Simulation summary

A15 Mo$_3$Ge (Pm$\bar{3}$n) by DFT (PBEsol) → theoretical bandgap energy 0.00 eV [experiment: band gap 0 eV (a metal, no gap)]
tetragonal SnGeC$_2$ (P$\bar{4}$m2) by GW (G0W0@PBE) → theoretical bandgap energy 1.77 eV